compound & symmetry & system & method & remark & result & lab value \\
\hline
LiAlO₂ & Pna2₁, No. 33 & - & GGA-PBEsol & - & calculated density 2.704 g cm⁻³; average nearest-neighbor distance ⟨dNN⟩ 1.820 Å; unit-cell parameter a 5.274 Å; unit-cell parameter b 6.280 Å; lattice parameter c 4.889 Å; Al-site bond length averaged over the 4 nearest neighbours 1.773 Å & density = 2.685 g/cm³ (β, orthorhombic), a = 5.28, b = 6.3, c = 4.9 Å (on the paper's own axes) \\
GaAl₅N₆ & Pm, No. 6 & - & GGA-PBEsol & - & min. optical phonon freq. at Γ (imag. as negative) 152.6 cm⁻¹; average electronic part of the relative permittivity 4.810; n∞ (orientational average) 2.193 & - \\
Hf₂MoTi₂N₅ & Imm2, No. 44 & - & MACE-MPA-0 (machine-learned potential) & - & min. optical phonon freq. at Γ (imag. as negative) -83.94 cm⁻¹ & - \\
Mn₃Fe₃GaBi & P6̄m2, No. 187 & uniaxial [0001] strain of -2% & GGA-PBE & - & cell volume per atom 13.4 Å3/atom & - \\
BaAlSn & P-6m2 & - & GGA-PBEsol & - & average DOS within approximately ±0.2 eV of the Fermi level 0.521 states/eV per atom; average band velocity magnitude at EF 4.853 10⁵ m/s; Hill shear modulus 30.11 GPa; Hill-averaged Young's modulus 72.64 GPa; elastic modulus C11 95.77 GPa; elastic modulus C12 31.28 GPa & - \\
BaCu₂SnSe₄ & Ama2, No. 40 & (001) in-plane biaxial strain of -2% & HSEsol & - & computed direct gap Eg,dir 1.351 eV & unstrained BaCu2SnSe4 (orthorhombic, Ama2): band gap = 1.72 eV \\
Nb₂Cr₂CN & P4mm, No. 99 & uniaxial [100] strain of -1.5% & r2SCAN+rVV10 & - & average DOS within approximately ±0.2 eV of the Fermi level 0.379 states/eV per atom & - \\
Ba₂SrTi₃O₉ & Cm, No. 8 & (001) in-plane biaxial strain of -1% & r²SCAN & doubtful & directionally averaged hole effective mass (harmonic mean) 1.189 m_0 & - \\